Calculated properties

HfZr$_{3}$O$_{8}$ (P$\bar{4}$m2, no. 115), -1% uniaxial strain parallel to [110]
functional: PBEsol
average volume per atom: 11.0 Å³/atom

GeSi4C5 (I-4m2)
functional: r²SCAN+D3(BJ)
average volume per atom: 10.5 Å³/atom

Nb$_{3}$AsP$_{2}$ (Fdd2, no. 43)
functional: LDA
average volume per atom: 15.8 Å³/atom

ZrNb5N6 (R32)
functional: PBEsol
average volume per atom: 10.6 Å³/atom

KScZr$_{2}$O$_{6}$ (Amm2, no. 38), external pressure of 16 GPa
functional: MACE-MPA-0 (machine-learned potential)
average volume per atom: 13.3 Å³/atom

Ti$_{3}$Co$_{3}$Ge$_{2}$Si (P$\bar{6}$, no. 174), +1% (0001) biaxial strain
functional: PET-MAD-S 1.6 (machine-learned potential)
average volume per atom: 13.4 Å³/atom

CsLiSO (P3m1, no. 156)
functional: PBEsol
average volume per atom: 24.6 Å³/atom

InBNAs (P3m1)
functional: LDA
average volume per atom: 14.0 Å³/atom

CaBaTi$_{2}$O$_{6}$ (P4/mmm, no. 123)
functional: PBE
average volume per atom: 12.4 Å³/atom

CoAg$_{3}$ (P$\bar{6}$m2, no. 187), -1% (0001) biaxial strain
functional: MACE-MPA-0 (machine-learned potential)
average volume per atom: 16.2 Å³/atom

wurtzite BP (P63mc)
functional: PBEsol
average volume per atom: 11.6 Å³/atom
measured: BP (F-43m): volume 11.68 Å³/atom (diffraction)

Er5Fe2Pb (I4/mcm)
functional: PBE
average volume per atom: 24.8 Å³/atom

Mg$_{5}$CdO$_{6}$ (Cmmm, no. 65)
functional: MACE-MPA-0 (machine-learned potential)
average volume per atom: 10.5 Å³/atom

tetragonal HfO₆RuSr₂ (I4/m)
functional: PBEsol
average volume per atom: 12.7 Å³/atom

MgCdPI (P3m1, no. 156)
functional: r²SCAN+D3(BJ)
average volume per atom: 30.7 Å³/atom

Al$_{4}$InN$_{5}$ (R$\bar{3}$m, no. 166)
functional: PET-OMat-S (machine-learned potential)
average volume per atom: 9.3 Å³/atom

GaAl$_{2}$PAs$_{2}$ (Cm, no. 8)
functional: PET-OMat-S (machine-learned potential)
average volume per atom: 22.6 Å³/atom

HfTaC2 (P2/m), P4/mmm order
functional: PET-MAD-S 1.6 (machine-learned potential)
average volume per atom: 11.7 Å³/atom

CSi$_{7}$ (Amm2, no. 38), +0.5% uniaxial strain parallel to [010]
functional: Tersoff (force field)
average volume per atom: 17.2 Å³/atom

InSb (R-3m)
functional: PBE
remark: doubtful: the k-mesh, or the interpolation on it, may be too coarse
average volume per atom: 27.5 Å³/atom
measured: InSb (F-43m): volume 33.85 Å³/atom (diffraction)

Cu5CoSbO6 (Cc)
functional: PBE+U
average volume per atom: 11.6 Å³/atom

RuCo2Si6 (P-3m1)
functional: LDA
average volume per atom: 13.0 Å³/atom

VSi$_{2}$C$_{2}$Sn (P3m1, no. 156)
functional: PBEsol
average volume per atom: 13.7 Å³/atom

chromium thiobromide (CrSBr) (Pmmn, no. 59)
functional: r²SCAN+rVV10
average volume per atom: 22.2 Å³/atom